First-principles data

Fe<sub>8</sub>Co<sub>5</sub>Pd<sub>3</sub> [No. 35] by PET-OMat-S (machine-learned potential) (remark: without LO-TO splitting) -> highest Γ-point phonon frequency 282 cm^-1
SnSi<sub>3</sub> [No. 31], using the GeSi<sub>3</sub> cell parameters by GFN1-xTB (tight binding) (remark: without LO-TO splitting) -> highest Γ-point phonon frequency 536 cm^-1
NbPI [P-6m2] by PBE+D3(BJ) (remark: without LO-TO splitting) -> highest Γ-point phonon frequency 297 cm^-1
Pb2BiTaO6 [I4/m] by LDA (remark: without LO-TO splitting) -> highest Γ-point phonon frequency 783 cm^-1
PbSnO<sub>2</sub> [No. 99] by PBE+D3(BJ) (remark: without LO-TO splitting) -> highest Γ-point phonon frequency 429 cm^-1
rock-salt TiN, biaxially strained by +1.5% in the (001) plane by PBE (remark: without LO-TO splitting) -> highest Γ-point phonon frequency 522 cm^-1
hexagonal close-packed Al, applied [1-100]–[11-20] shear of +4.5% by r2SCAN (remark: without LO-TO splitting) -> highest Γ-point phonon frequency 340 cm^-1
ZrGe<sub>3</sub>O<sub>8</sub> [No. 65] by PBEsol (remark: without LO-TO splitting) -> highest Γ-point phonon frequency 815 cm^-1
MgSnSeTe [R3m] by PET-OMat-S (machine-learned potential) (remark: without LO-TO splitting) -> highest Γ-point phonon frequency 217 cm^-1
Ga5Al3Se8 [P3m1] by PET-OMat-S+D3(BJ) (machine-learned potential) (remark: without LO-TO splitting) -> highest Γ-point phonon frequency 407 cm^-1
NaTl-type LiCd [Fd-3m] by PBE (remark: without LO-TO splitting) -> highest Γ-point phonon frequency 335 cm^-1
SiS<sub>2</sub> [No. 152] by LDA (remark: without LO-TO splitting) -> highest Γ-point phonon frequency 546 cm^-1 [lab value: SiS2 (bulk chain structure of edge-sharing tetrahedra, Ibam): highest zone-centre phonon 630 cm⁻¹ (Raman)]
YLu<sub>3</sub>Ni<sub>4</sub>Sb<sub>4</sub> [No. 215] by r2SCAN (remark: without LO-TO splitting) -> highest Γ-point phonon frequency 215 cm^-1
TiW [Cmmm] by LDA (remark: without LO-TO splitting) -> highest Γ-point phonon frequency 244 cm^-1
CdHgS2 [P3m1], +1.5% biaxial strain in the (0001) plane by PBE (remark: without LO-TO splitting) -> highest Γ-point phonon frequency 269 cm^-1
WSi<sub>2</sub> [No. 181], using the CrSi<sub>2</sub> cell parameters by PBE (remark: without LO-TO splitting) -> highest Γ-point phonon frequency 502 cm^-1 [lab value: WSi2 (I4/mmm): highest zone-centre phonon 450 cm⁻¹ (film, Raman scattering)]
ZnCdAl [P4mm] by SevenNet-0 (machine-learned potential) (remark: without LO-TO splitting) -> highest Γ-point phonon frequency 228 cm^-1
GeSi<sub>3</sub> [No. 5], biaxially strained by -4.5% in the (001) plane by Tersoff (force field) (remark: without LO-TO splitting) -> highest Γ-point phonon frequency 605 cm^-1 [lab value: Si0.75Ge0.25 (diamond-type random alloy, Fd-3m): highest zone-centre phonon 502 cm⁻¹ (film, 300 K, Raman scattering)]
YHF [No. 216], at 12 gigapascals by PBE (remark: without LO-TO splitting) -> highest Γ-point phonon frequency 1058 cm^-1
TlNaI<sub>2</sub> [No. 123] by LDA (remark: without LO-TO splitting) -> highest Γ-point phonon frequency 118 cm^-1
HgTe [P6422] by LDA (remark: without LO-TO splitting) -> highest Γ-point phonon frequency 157 cm^-1 [lab value: HgTe (zinc blende, F-43m): highest zone-centre phonon 116 cm⁻¹ (film, 1.5 K, resonant Raman scattering)]
BiSbSe<sub>2</sub>Te, two-dimensional crystal, isotropic in-plane strain of -1% by PBEsol (remark: without LO-TO splitting) -> highest Γ-point phonon frequency 194 cm^-1
CaZrPt<sub>4</sub> [No. 216] by PET-OMat-S (machine-learned potential) (remark: without LO-TO splitting) -> highest Γ-point phonon frequency 240 cm^-1
B2 CoFe [Pm-3m], at 4.5 GPa by SevenNet-0 (machine-learned potential) (remark: without LO-TO splitting) -> highest Γ-point phonon frequency 263 cm^-1